At the DFT (PBEsol) level, PbSnTe2 in P4/mmm (-2.25% biaxial strain in the (001) plane, other dimensions held) shows a strain energy per atom of 15.09 meV per atom and an average in-plane normal stress (+ tensile, − compressive) of -3.551 GPa.
At the r2SCAN meta-GGA level, Bi2SiN2O2 in P-3m1 shows a calculated band-gap energy of 1.29 eV.
According to MACE-MPA-0 (machine-learned potential), Cu3Co in Immm has an enthalpy of formation of 0.18 eV/atom.
At the PBEsol+SOC level, Ti3Se in Cmcm shows a D(E) averaged from about 0.2 eV below to about 0.2 eV above EF of 0.823 states/eV per atom.
According to SevenNet-0 (machine-learned potential), BaY2Se3 in P-3m1 (P3m1 order with 17% unlike pairs) has an enthalpy of formation of -1.86 eV/atom.
According to MACE-MPA-0 (machine-learned potential), PbPd6Bi in Cmmm (Cmmm order) has a volume per atom of 17.7 Å^3/atom.
At the DFT (PBEsol) level, NaIn3As2S2 in P-4m2 shows a K0 of 44 GPa.
According to HSE06 hybrid DFT, Si2GeC3 in Cm ((100) biaxial strain, ε = -0.8%) has a calculated minimum direct band gap of 2.533 eV.
At the MS1 level, Mg2Hg2SSe3 in P3m1 shows an enthalpy of formation of -0.78 eV/atom.
According to r2SCAN meta-GGA, TlFeH6 in R-3 (remark: not the ground state) has an enthalpy of formation of 0.50 eV/atom.
At the SCAN level, CaScCu2Ge2 in P-3m1 (remark: doubtful: it includes the strain energy of another functional's geometry) shows an enthalpy of formation of -0.65 eV/atom.
According to r2SCAN meta-GGA, LiMgSc8Cd2Zn4 in P2/m has an a of 8.406 Å, a lattice constant b of 4.833 Å, a length of lattice vector c of 8.443 Å, a theoretical density of 4.513 g cm⁻³, an average nearest-neighbor distance of 2.913 Å and a conventional unit cell angle β of 109.8 °.
According to HSE06 hybrid DFT, ordered Ga0.5In0.5S in R-3m has a calculated minimum direct band gap of 1.657 eV.
At the r2SCAN meta-GGA level, BeHgPbSe4 in Aem2 shows an enthalpy of formation of -0.35 eV/atom.
According to HSE06+D3, CI3F in Pnma (external pressure of 6 GPa) has an a of 7.841 Å, a lattice constant b of 9.817 Å, a length of lattice vector c of 6.382 Å, a theoretical density of 5.567 g cm⁻³, an average nearest-neighbor distance of 1.817 Å and an average distance from the I site to the atoms in its nearest-neighbour shell of 2.116 Å.
According to DFT (PBEsol), VPSe in Immm (+2.25% (001) biaxial strain, out-of-plane dimension fixed) has a D(E) averaged from about 0.2 eV below to about 0.2 eV above EF of 0.836 states/eV per atom, a spin polarization near the Fermi level of 19.98 %, a maximum local spin moment of 0.330 μB, a strain energy per atom of 14.34 meV per atom and an average in-plane normal stress (+ tensile, − compressive) of 6.507 GPa.
According to DFT-LDA, CaHgPH in P63mc has an enthalpy of formation of -0.59 eV/atom.
According to HSE06 hybrid DFT, Al2GeS in I-42d (external pressure of 6 GPa) has a volume per atom of 20.3 Å^3/atom.
According to SevenNet-l3i5+D3(BJ) (machine-learned potential), Li2O in Pnma ((100) biaxial strain, ε = -1.5%) has a volume per atom of 7.0 Å^3/atom. Measurements on unstrained Li2O (Fm-3m) find a volume of 8.22 Å³/atom (diffraction).
At the r2SCAN+D3(BJ) level, BaAs2O4 in R-3m shows a me* of 1.66 m₀.
According to PET-OMat-S (machine-learned potential), Pd5Cu4Ge2Sb in P3m1 has an enthalpy of formation of -0.22 eV/atom.
According to BLYP, Ir5Co in Amm2 (two-up, two-down spin sequence) has a magnetization M of 0.00 μB/atom.
At the HSE06 hybrid DFT level, Sc2OsPd in P4/mmm shows a D(E) averaged from about 0.2 eV below to about 0.2 eV above EF of 0.218 states/eV per atom, a Voigt–Reuss–Hill shear modulus of 70.67 GPa, a Hill Young's modulus EH of 181.7 GPa, a c11 of 265.1 GPa, a c12 of 90.90 GPa and a c13 of 86.33 GPa.
At the DFT (PBEsol) level, In5Zn in Pmma shows a volume per atom of 24.0 Å^3/atom.